First-principles data

Formula  Symmetry  Method  Average volume per atom [Å³ per atom]  lab value
rutile-type ZnF₂  -  r²SCAN  11.5  volume = 11.56 Å³/atom (293 K, diffraction)
Ce3FeC3  P63/m  r²SCAN  17.7  -
Ca₈Bi₅As  I4̄  r²SCAN+rVV10  30.4  -
Ag₂CdZn₃Ga₂S₈  P1  r²SCAN  21.2  -